DFT results

r2SCAN+SOC gives Fe6GaIn in P4/mmm a magnetization M of 1.88 μB/atom. MVS predicts that ZrMnZn₃Hg in R3m (under uniaxial strain of +0.8% in the [0001] direction) has a magnetization M of 0.30 μB/atom. DFT (PBEsol) predicts that ZrCoCu₄ in F4̄3m has a magnetization M of 0.08 μB/atom. DFT (PBEsol) gives Fe13Ge3 in Pm-3m (+1.5% uniaxial strain along [110]) a magnetization M of 1.56 μB/atom. r2SCAN meta-GGA predicts that MnFe8Pt3Pd4 in P4mm (on the lattice of MnFe8Co3Pd4) has a magnetization M of 1.93 μB/atom. PBEsol+SOC gives MnCo₂Si in Fm3̄m (constrained to the MnRh₂Si lattice) a magnetization M of 1.25 μB/atom. In experiments on unstrained MnCo2Si (L2_1 full Heusler, Fm-3m), the saturation moment per atom is 1.248 μB (100 K, SQUID magnetometry). r2SCAN+rVV10 gives corundum-type V₂O₃ a magnetization M of 0.80 μB/atom. r2SCAN meta-GGA gives CuIn2PtO6 in R3 a magnetization M of 0.10 μB/atom. r2SCAN meta-GGA gives cubic SrFeO₃ (biaxially strained by +1% in the (111) plane) a magnetization M of 0.79 μB/atom. When unstrained SrFeO3 (Pm-3m) is measured, the saturation moment per atom is 0.7 μB (in a saturating field, 4 K, pulsed-field magnetization along [111]). r2SCAN meta-GGA gives FeRu4CoAl6 in Amm2 (remark: not the ground state) a magnetization M of 0.23 μB/atom. PBEsol+SOC gives NiCo6Pt in P-6m2 a magnetization M of 1.35 μB/atom. DFT (PBEsol) predicts that CdMnO₃ in I4/mcm (remark: not the ground state) has a magnetization M of 0.60 μB/atom.